Calculated properties

formula  space group  case  method  elastic Debye temperature [K]  experimental value
ordered Cd0.2Zn0.8S  I-4m2  -  LDA  329.4  -
CuBiO2  P4mm  -  PBE+D3(BJ)  211.8  -
NiRu2Zn  P4/mmm  -  PBEsol  330.3  -
B3As2Sb  Imm2  with the lattice vectors of B3P2Sb  revPBE+D3(BJ)  644.2  -
ordered AlP0.75As0.25  Cm  -  PET-OMat-S (machine-learned potential)  487.1  -
RuFe  Pm-3m  -  LDA  426.0  -
ordered Zn0.8Hg0.2S  I-4m2  -  LDA  285.6  -
InBN2  P-4m2  -  PBEsol  650.4  -
LuVHg  Fmm2  -  PBEsol  207.9  -
ordered AlP0.5As0.5  P3m1  -  LDA  450.3  -
CoFe  Pm-3m  -  AM05  525.4  -
chromium disilicide (CrSi2)  I4/mmm  -  PBE  835.8  CrSi2 (P6222): Debye temperature = 793 K (single crystal, from elastic constants, from the single-crystal elastic constants of Nakamura)